TlAlSiO4 (#173) by DFT (LDA) → orientationally averaged effective hole mass (harmonic average) 1.914 m₀
ordered Hf0.25Ti0.25Zr0.5O2 (#121) by DFT (r2SCAN) → εs 35.9
VNbCB (#160), +3% uniaxial strain along [0001] by DFT-PBE → unit-cell parameter a 3.086 Å, c 15.65 Å, mass per unit volume 6.434 g/cm3, average nearest-neighbor distance ⟨dNN⟩ 2.171 Å, shortest C nearest-neighbour distance 2.138 Å, distance from C to its farthest first-shell neighbor 2.222 Å
CsCl-type RbBr (#221) by GW (G0W0@PBE) → theoretical minimum vertical band gap 6.660 eV [experimental value: RbBr (Fm-3m): band gap 7.2 eV]
ordered Mg0.2Hg0.8S (#82), +1.5% uniaxial strain along [110] by DFT-PBEsol → V/N 24.9 A^3/atom
Ti2Pt2GeSi (R3m), +2% biaxial strain in the (11-20) plane by DFT-PBEsol → unit-cell parameter a 4.201 Å, c 20.79 Å, mass per unit volume 9.376 g/cm3, average nearest-neighbor distance ⟨dNN⟩ 2.544 Å, shortest Pt nearest-neighbour distance 2.531 Å, distance from Pt to its farthest first-shell neighbor 2.636 Å
SrH2 (#62), on the lattice of BaH2 by GLLB-SC → theoretical bandgap energy 6.33 eV
ordered In0.5Ga0.5As (#8), +1.6% uniaxial strain along [010], other dimensions held by DFT (LDA) → energy relative to the unstrained structure 2.205 meV atom⁻¹, uniaxial tensile stress (negative in compression) 1.746 GPa
SrCu2Ge2 (I4/mmm) by SCAN → average DOS within approximately ±0.2 eV of the Fermi level 0.301 states/eV per atom
FePd (#166) by PET-OMat-S (machine-learned potential) → V/N 13.9 A^3/atom
ScHS2 (#36), +1% biaxial strain in the (010) plane by PBE+D3(BJ) → V/N 19.0 A^3/atom
Mn6CdGaC2 (#123) by WC (remark: doubtful: it includes the strain energy of another functional's geometry) → ΔEf -0.08 eV atom⁻¹
CsH (#221) by HSE06@PBE → theoretical bandgap energy 3.64 eV [experimental value: CsH (Fm-3m): band gap 4.4 eV (at zero pressure)]
GeC (#194) by DFT (LDA) → V/N 15.5 A^3/atom
WS2 (#194), +2% uniaxial strain along [11-20], other dimensions held by PBE+D3(BJ) → average nearest-neighbor distance ⟨dNN⟩ 2.405 Å, shortest W nearest-neighbour distance 2.405 Å, distance from W to its farthest first-shell neighbor 2.419 Å
Ba2Mn2OSe2F2 (I4/mmm), spins ferromagnetic by DFT-PBE → V/N 20.6 A^3/atom
ordered Zr0.5Ti0.5N (#187), started as P3m1 by WC (remark: doubtful) → average vF 4.172 10⁵ m/s
V2Pt3SSe9 (P3m1) by optB88-vdW → magnetic moment 0.17 μB/atom
ordered CuAl0.5Ga0.5O2 (#164) by DFT-PBE → me* 0.49 m₀
ordered Na0.5Li0.5NbO3 (#146), +1% biaxial strain in the (10-10) plane by DFT-PBE → V/N 11.9 A^3/atom
Co2InSb (#4), +1.5% uniaxial strain along [001], other dimensions held by DFT-PBEsol (remark: doubtful: the average over energy may be far from the value at the Fermi level itself, and can even change the other way) → average DOS within approximately ±0.2 eV of the Fermi level 0.619 states/eV per atom
Ag2PbSbI (#156) by rev-vdW-DF2 (remark: doubtful) → me* 0.10 m₀
Ba2ZrPbO6 (#225), -1% biaxial strain in the (111) plane by DFT-PBEsol → energy relative to the unstrained structure 2.675 meV atom⁻¹, average in-plane normal stress (+ tensile, − compressive) -2.618 GPa
YScAl2N4 (C2/m) by DFT-PBEsol → unit-cell parameter a 10.15 Å, cell length b 3.099 Å, c 5.450 Å, mass per unit volume 4.792 g/cm3, average nearest-neighbor distance ⟨dNN⟩ 2.109 Å, ∠(a, c) of the conventional cell 99.69 deg
RhCoIr2 (#12) by SevenNet-l3i5 (machine-learned potential) (remark: not the ground state) → V/N 13.7 A^3/atom
TaNbCN (#8), -3.6% uniaxial strain along [010] by LAK → average DOS within approximately ±0.4 eV of the Fermi level 0.376 states/eV per atom, energy relative to the unstrained structure 23.34 meV atom⁻¹, uniaxial tensile stress (negative in compression) -19.45 GPa
WMo2N3 (#164) by MACE-MPA-0 (machine-learned potential) → ΔEf -0.34 eV atom⁻¹
HfW3C2 (#194) by vdW-DF-cx → ΔEf 0.09 eV atom⁻¹
Ti7CN6 (#166), +1.2% uniaxial strain along [0001] by PET-OMat-S (machine-learned potential) → V/N 9.8 A^3/atom
Li2SiWO6 (#83) by AM05 (remark: doubtful) → me* 0.81 m₀
MoSiC2 (#46) by PET-OMAD-S (machine-learned potential) → incompressibility 215 GPa
ZrPtS2Se2, nanosheet, +1.5% biaxial strain in its plane by PET-OMat-S (machine-learned potential) → energy relative to the unstrained structure 3.748 meV atom⁻¹, avg. in-plane σ2D (tension > 0) 1.030 N/m